DFT results

Compound & Symmetry & System & Method & Remark & Result & lab value \\
\hline
orthorhombic ordered Mo$_{0.5}$W$_{0.5}$Ge$_{2}$ & Cmmm & at a pressure of 9 GPa & DFT-HSE06 & - & V/N 14.3 Å³/atom & - \\
monoclinic ordered BeSnP$_{1.5}$Sb$_{0.5}$ & C2 & - & DFT-r2SCAN & without LO-TO splitting & highest-frequency Γ mode without LO–TO splitting 550 cm⁻¹ & - \\
cubic Pd$_{3}$In & Pm$\bar{3}$m & - & DFT-r2SCAN & - & E$_{form}$ -0.47 eV per atom & Pd3In (I4/mmm): formation enthalpy -212.6 kJ/mol (powder, 320 K, liquid-tin solution calorimetry) \\
rhombohedral Ti$_{2}$GaP & R$\bar{3}$m & - & DFT-HSE06 & - & D(E) averaged from about 0.2 eV below to about 0.2 eV above E$_{F}$ 0.467 states/eV per atom; avg. Fermi velocity v$_{F}$ 3.135 10⁵ m/s & - \\
LaNiSb2 & P4/nmm & +1% biaxial strain in the (110) plane & DFT-r2SCAN & - & strain perpendicular to the (110) plane -0.797 % & - \\
orthorhombic Ru$_{2}$ZnAl$_{3}$ & Cmmm & - & r2SCAN-L & doubtful: it includes the strain energy of another functional's geometry & E$_{form}$ -0.53 eV per atom & - \\
cubic MgHfIrTl & F$\bar{4}$3m & - & DFT (LDA) & without LO-TO splitting & highest-frequency Γ mode without LO–TO splitting 290 cm⁻¹ & - \\
cubic NaLuRuH$_{6}$ & F$\bar{4}$3m & - & DFT-PBEsol & - & effective mass of electrons 0.62 m0 & - \\
orthorhombic MgHg$_{2}$Se$_{2}$Te & Imm2 & - & DFT-PBEsol & - & frequency of the lowest Γ-point optical mode (negative values denote imaginary frequencies) 23.24 cm⁻¹ & - \\
chalcopyrite ZnGeP$_{2}$ & I$\bar{4}$2d & +1% equibiaxial strain in (110) & DFT-HSE06 & - & theoretical smallest direct gap 2.123 eV; strain energy 2.280 meV per atom; ⟨σ$_{∥}$⟩ (tension positive) 1.791 GPa & unstrained ZnGeP2 (chalcopyrite, I-42d): smallest direct gap 2.37 eV (298 K) \\
Ti4TaCo3 & P4/mmm & - & DFT-HSE06 & - & V/N 13.9 Å³/atom & - \\
tetragonal LaScSe$_{2}$ & P4/mmm & - & r2SCAN+rVV10 & - & V/N 24.8 Å³/atom & - \\
monoclinic HfSiC$_{2}$ & Cm & - & PET-OMAD-S (machine-learned potential) & - & bulk modulus B 139 GPa & - \\
wurtzite CdSe & - & ε$_{biax}$ = +1% in the (10$\bar{1}$0) plane, all other strains zero & DFT-PBEsol & - & theoretical smallest direct gap 0.463 eV & unstrained CdSe (hexagonal, P63mc): band gap 1.7 eV \\
cubic NaBaAs & F$\bar{4}$3m & - & PET-OMat-S (machine-learned potential) & without LO-TO splitting & highest-frequency Γ mode without LO–TO splitting 130 cm⁻¹ & - \\
CaMgAgAuZn & C2221 & - & PET-OMAD-S (machine-learned potential) & - & E$_{form}$ -0.39 eV per atom & - \\
MgIn2Hf3Ir6 & Immm & - & r2SCAN+SOC & doubtful: it includes the strain energy of another functional's geometry & energy of mixing ΔE$_{mix}$ (reference states: MgHfIr$_{2}$ and InHfIr$_{2}$, both in space group Fm$\bar{3}$m) 13.09 meV per atom & - \\
rhombohedral Cd$_{2}$Pb$_{2}$ZnSe$_{5}$ & R3m & fixed Cd$_{2}$Hg$_{2}$ZnSe$_{5}$ cell & Hartree-Fock & - & theoretical smallest direct gap 6.364 eV & - \\
monoclinic ScO$_{2}$ & C2/m & +3% uniaxial deformation along [100], cell otherwise fixed & BLYP & - & strain energy 8.873 meV per atom; uniaxial stress σ (positive in tension) 8.665 GPa & - \\
cubic LiTlC & F$\bar{4}$3m & - & PET-OMat-S (machine-learned potential) & - & frequency of the lowest Γ-point optical mode (negative values denote imaginary frequencies) 308.4 cm⁻¹ & - \\
ZrMoS4 & Pm & +1.5% biaxial strain in the (001) plane & TASK & - & theoretical bandgap 0.00 eV & - \\
MnSi2 & Fm-3m & - & SCAN & - & E$_{form}$ -0.02 eV per atom & - \\
Li2Al2TeSe3 & C2 & - & DFT-PBEsol & - & speed of sound (longitudinal, polycrystalline) 3.951 km/s; isotropic aggregate V$_{S}$ 2.073 km/s; Debye temperature (elastic) 238.0 K & - \\
CsAuBr2 & C2/m & - & DFT-HSE06 & - & V/N 57.9 Å³/atom & - \\
hexagonal KCdP & P6$_{3}$/mmc & - & PBEsol+D3(BJ) & - & V/N 25.5 Å³/atom & - \\
orthorhombic NbMo$_{2}$Ir & Ama2 & - & PET-OMAD-S (machine-learned potential) & - & E$_{form}$ -0.21 eV per atom & - \\
NiAs-type SnCu & - & -2.4% equibiaxial strain in (10$\bar{1}$0) & PET-OMAD-S (machine-learned potential) & - & V/N 17.8 Å³/atom & unstrained SnCu (P63/mmc): volume 19.33 Å³/atom (diffraction) \\
tetragonal ordered Zr$_{0.5}$Ti$_{0.5}$CoCuIn & P$\bar{4}$m2 & -1.6% equibiaxial strain in (110) & HSE12s+SOC & - & V/N 15.4 Å³/atom & - \\
tetragonal K$_{2}$CsOBr & P4/mmm & - & DFT-PBEsol & - & C$_{33}$ 39.75 GPa; C$_{44}$ 7.06 GPa; VRH Poisson's ratio 0.256; speed of sound (longitudinal, polycrystalline) 3.295 km/s; isotropic aggregate V$_{S}$ 1.886 km/s; Debye temperature (elastic) 197.9 K & - \\
NbV3Ni2 & Fmm2 & on the lattice of Ta3NbNi2 & PET-OMat-S (machine-learned potential) & without LO-TO splitting & highest-frequency Γ mode without LO–TO splitting 303 cm⁻¹ & - \\
tetragonal Au$_{2}$Ag$_{3}$ & I4/mmm & at a pressure of 3 GPa & DFT-HSE06 & - & frequency of the lowest Γ-point optical mode (negative values denote imaginary frequencies) 76.94 cm⁻¹ & - \\
orthorhombic Mo$_{2}$CuRuNi$_{2}$Ga$_{2}$ & C222 & - & PET-OMat-S (machine-learned potential) & - & G$_{H}$ 52.58 GPa; E$_{VRH}$ 144.3 GPa; VRH Poisson's ratio 0.372; speed of sound (longitudinal, polycrystalline) 5.231 km/s; isotropic aggregate V$_{S}$ 2.360 km/s; Debye temperature (elastic) 332.9 K & - \\